Simulation summary

[DFT (r2SCAN)] monoclinic lithium monophosphide (LiP) (space group P2_1/c): volume = 15.7 Å³/atom [experiment: volume 15.58 Å³/atom (diffraction)]
[r2SCAN+rVV10] orthorhombic Bi2HgRa2 (space group Ibam): formation energy = -0.82 eV/atom
[DFT (PBE)] cubic Rh4Mn3LaO12 (space group Im-3): formation energy = -1.40 eV/atom
[HSEsol] orthorhombic Cs2SiP2 (space group Ibam): calculated least direct gap = 2.28 eV, density = 3.69 g/cm³, energy above competing phases = -132 meV/atom
[PBE+U] triclinic Fe3CuLa4O12 (space group P-1): density = 6.56 g/cm³
[DFT (r2SCAN)] rhombohedral FeLi2O2 (space group R-3m): magnetic moment = 0.00 μB/atom
[r2SCAN+rVV10] trigonal RbS (space group P3_121): bulk modulus = 17 GPa
[hybrid DFT (HSE06)] BaSmFe2O5 (space group P4/mmm): formation energy = -2.48 eV/atom
[DFT (r2SCAN)] AuCu3-type YSn3 (space group Pm-3m), (221) surface: surface energy = 0.50 J/m2
[r2SCAN+rVV10] rhombohedral TiMn2NiO6 (space group R3): calculated band gap = 1.07 eV
[HSEsol] ZnAl2Te4 (space group I-4): calculated least direct gap = 2.52 eV, density = 4.99 g/cm³ [experiment: density 4.95 g/cm³ (defect chalcopyrite, structure uncertain)]
[DFT (r2SCAN)] orthorhombic Sn4In3Sc3 (space group Amm2): bulk modulus = 67 GPa
[hybrid DFT (HSE06)] HgTe (space group P4/mcc): calculated least direct gap = 1.31 eV [experiment: HgTe (zincblende, F-43m): band gap 0.0 eV (298 K, zero-gap, direct)]
[DFT (PBE)] schreibersite (triiron phosphide): density = 7.37 g/cm³, energy above competing phases = -3 meV/atom, cohesive energy = 4.92 eV/atom, states at Fermi level = 0.80 per eV per atom [experiment: density 7.132 g/cm³ (X-ray)]
[r2SCAN+rVV10] orthorhombic Hg3Cs2Te4 (space group Pbcn): density = 6.73 g/cm³, energy above competing phases = -22 meV/atom, cohesive energy = 2.15 eV/atom
[r2SCAN+U] orthorhombic Cr2O5Te (space group Ama2): density = 5.19 g/cm³, energy above competing phases = 182 meV/atom
[PBEsol+DMFT at 600 K with a fixed double counting, paramagnetic] rhombohedral Co7La2 (space group R-3m), double counting: fixed, kelvin: 600: paramagnet's gap by DMFT = 0.0 eV, mass enhancement by DMFT = 2.1, electronic heat capacity coefficient γ by DMFT, per formula unit = 95.9 mJ/(mol K²), paramagnet's largest lasting local moment along one axis by DMFT = 0.8 μB, largest instantaneous local moment along one axis by DMFT = 1.60 μB
[DFT (r2SCAN)] MnCoIrSi (space group F-43m): density = 11.23 g/cm³, energy above competing phases = -11 meV/atom, cohesive energy = 5.50 eV/atom, states at Fermi level = 0.22 per eV per atom
[DFT (r2SCAN)] orthorhombic Co2Cs2O5 (space group Cmce): density = 4.14 g/cm³, energy above competing phases = 79 meV/atom, cohesive energy = 4.11 eV/atom
[r2SCAN linear response] monoclinic Fe2Mn3Se6 (space group C2), transition: Néel: Curie-Weiss temperature by linear response = -1109 K
[DFT (r2SCAN)] hexagonal HgCsBr (space group P6_3/mmc): magnetic moment = 0.00 μB/atom
[r2SCAN+rVV10] orthorhombic BaRb4S3 (space group Cmcm): magnetic moment = 0.00 μB/atom
[DFT (r2SCAN)] YbGe2 (space group P6/mmm): magnetic moment = 0.00 μB/atom
[DFT (r2SCAN)] V2OsSi (space group P42/mmc): magnetic moment = 0.00 μB/atom